compound & space group & method & calculated smallest direct gap [eV] & experiment \\
\hline
alpha-silicon nitride & P31c, No. 159 & PBEsol & 4.613 & optical gap 5.6 eV (powder, diffuse reflectance edge) \\